calcite-type InBO3 [R-3c] was studied in GGA-PBEsol, where its computed bandgap equals 2.85 eV. Measurements on it find a band gap of 5.3 eV (calcite type, powder).
BeS [Fm-3m, No. 225] was studied in GW (G0W0@r²SCAN), where its computed bandgap equals 1.93 eV. Measurements on BeS (F-43m) find a band gap of 5.5 eV.
Within HSE06 hybrid DFT, Rb5AuO2Te [P4/mmm, No. 123] (same cell size and shape as K5AuO2Te) is found to have a computed bandgap of 2.32 eV.
Within HSE06 hybrid DFT, Mo2Au [Fmmm, No. 69] is found to have a computed bandgap of 0.00 eV.
Mg5ZnO6 [P-6m2, No. 187] (+2% (11-20) biaxial strain) was studied in HSE06 hybrid DFT, where its computed bandgap equals 4.33 eV.
Within HSE06 hybrid DFT, ordered Mg0.5Zn0.5O [P-6m2, No. 187] (+3% (10-10) biaxial strain, out-of-plane dimension fixed) is found to have a computed bandgap of 2.63 eV. In the lab, Mg0.5Zn0.5O (alloy, P63mc) shows a band gap of 4.5 eV (film).
Within r²SCAN+rVV10, Ti3ReNi2 [P4/mmm] (+1.5% uniaxial strain along [100]) is found to have a computed bandgap of 0.00 eV.
NiSi2 [Pnnm] (on the lattice of PtSi2) was studied in TM, where its computed bandgap equals 0.00 eV.